Simulation summary

1. TiMoSi (Pnma, No. 62), neutral nitrogen interstitial, 24 atoms/cell: vdW-DF-C09 N(E) within ~0.4 eV of E_F 0.564 states/eV per atom
2. Ba3Zn2P4(010) (C2/m, No. 12), 6.5 Å slab: SevenNet-l3i5 (machine-learned potential) surface energy 0.49 J m⁻²
3. SrBiAs (C2/c, No. 15), potassium at the strontium position, 1 of 10 replaced: DFT-PBEsol substitution energy 1.56 eV
4. Y2Ni3TiGe4 (C222, No. 21), gallium at the germanium position (site 1 of 3), 1 of 12 replaced: DFT (LDA) N(E) within ~0.4 eV of E_F 0.537 states/eV per atom
5. PdCu3 (P63/mmc, No. 194): MACE-MPA-0 (machine-learned potential) volume 12.9 Å^3/atom [experiment: PdCu3 (P4/mmm): volume 12.50 Å³/atom (diffraction)]
6. Pt2Al3 (C2/m): DFT-r2SCAN volume 15.9 Å^3/atom
7. Sr2Zn5Sn3 (P4mm), neutral Sr vacancy (next to 4 Sn and 12 Zn), 30-atom cell, from the pure elements: DFT-PBEsol E_f 3.13 eV
8. Hf2CN(110) (P4/nmm, No. 129), 9.1 Å slab: AM05 (remark: doubtful: it includes the strain energy of another functional's geometry) surface energy 1.80 J m⁻²
9. B1 indium arsenide(110), 4.0 Å slab: DFT (LDA) N(E) within ~0.2 eV of E_F 0.367 states/eV per atom
10. ordered MnAlSi0.75Ge0.25 (I4mm, No. 107): DFT-r2SCAN N(E) within ~0.4 eV of E_F 0.346 states/eV per atom, DOS spin polarization near E_F -6.38 %, maximum local spin moment 1.974 μB
11. Sr2Ti2AsSbOF2 (I4mm), (100) surface, 8.1 Å film: DFT-HSE06 calculated minimum direct energy gap 0.496 eV
12. gamma1-Cu9Al4, neutral missing copper atom (site 4 of 6), supercell of 52 atoms, under aluminum-rich conditions: DFT (LDA) (remark: doubtful) E_f 0.57 eV
13. Hf5Ta2C7 (P-1, No. 2), neutral hafnium on the tantalum site, 28 atoms/cell: DFT-r2SCAN mean radial displacement of the defect's first coordination shell (positive outward) 0.038 Å, maximum host-atom displacement Δr_max 0.048 Å
14. calcium orthostannate (Pbam, No. 55), copper at the calcium position, 1 of 8 replaced: DFT-HSE06 calculated largest spacing between adjacent energy levels near the Fermi level 3.812 eV, calculated HOMO-LUMO gap 3.812 eV, net spin magnetisation per cell 1 μB, maximum local spin moment 0.744 μB [experiment: undoped Ca2SnO4 (Pbam): band gap 5.05 eV]
15. ordered ZnS0.75Te0.25 (Amm2, No. 38), antimony at the tellurium position, 1 of 4 replaced: DFT-r2SCAN cell length a 3.871 Å, unit-cell parameter b 7.927 Å, unit cell dimension c 11.29 Å, mean distance between the dopant and its 4 nearest neighbours 2.542 Å, relative change in volume per atom -0.262 %
16. Pd8SnAs2 (P-1): DFT-r2SCAN calculated VBM–CBM gap 0.00 eV
17. BaCuO6I (P312, No. 149): DFT-r2SCAN cell length a 5.156 Å, unit cell dimension c 5.801 Å
18. Sn3Si5 (P3m1): LAK N(E) within ~0.4 eV of E_F 0.166 states/eV per atom
19. Y2ZnMnO6 (C2/m), V substituting for Mn, 1 in 4: r2SCAN+rVV10 net spin magnetisation per cell 10 μB, maximum local spin moment 2.626 μB
20. VSb2Se4 (C2/m, No. 12): DFT-HSE06 calculated largest spacing between adjacent energy levels near the Fermi level 1.210 eV, calculated HOMO-LUMO gap 1.210 eV, maximum local spin moment 2.636 μB
21. Ge3Si2C (P3m1), neutral Ge vacancy (next to 3 Ge and 1 Si), 24-atom cell: HSEsol (remark: doubtful) N(E) within ~0.4 eV of E_F 0.216 states/eV per atom
22. Ta5Ga2C3 (R-3m, No. 166), chlorine at the carbon position (site 2 of 2), with 16.7% chlorine: DFT-r2SCAN mean distance between the dopant and its 6 nearest neighbours 2.801 Å, relative change in volume per atom 9.780 %
23. Nb2TiMoC4 (I-4m2): DFT-PBEsol lowest optical-branch frequency at the BZ center (negative for an imaginary mode) 171.4 1/cm
24. Sr3Au2In7(100) (C2/m, No. 12), 5.0 Å slab: DFT-r2SCAN WF 3.51 eV
25. Cu2HgGeS3Te (Cm, No. 8): DFT-HSE06 calculated VBM–CBM gap 0.91 eV
26. T′-La2CuO4 (I4/mmm), As substituting for O (6-fold site), 1 in 20: DFT-HSE06 N(E) within ~0.4 eV of E_F 0.065 states/eV per atom
27. TiNbWN3 (P3m1, No. 156): LAK N(E) within ~0.4 eV of E_F 0.266 states/eV per atom
28. Ta2NbSe3 (R32): PBEsol+DMFT largest local d moment surviving at long times in the paramagnet 0.171 μB, maximum short-time (τ = 0) d-shell moment 1.761 μB, mass enhancement factor 1.061
29. PtNi2(100) (C2/m, No. 12), 11.6 Å slab: DFT-r2SCAN calculated VBM–CBM gap 0.00 eV
30. TiIn, film, in (001) orientation,, ~10 Å thick ({10-10} of the parent hexagonal lattice), outermost In replaced by Au: DFT-HSE06 (remark: doubtful: the run may have ended in a false, metastable or unconverged electronic or spin state) total magnetic moment per atom 0.47 Bohr magnetons per atom
31. Ti4GaAlN2 (P-6m2), neutral Al vacancy, 32-atom cell: r2SCAN+SOC N(E) within ~0.4 eV of E_F 0.507 states/eV per atom
32. WAl5 (P6322), Nb substituting for Al (site 3 of 3), 1 in 30: DFT-PBEsol N(E) within ~0.4 eV of E_F 0.266 states/eV per atom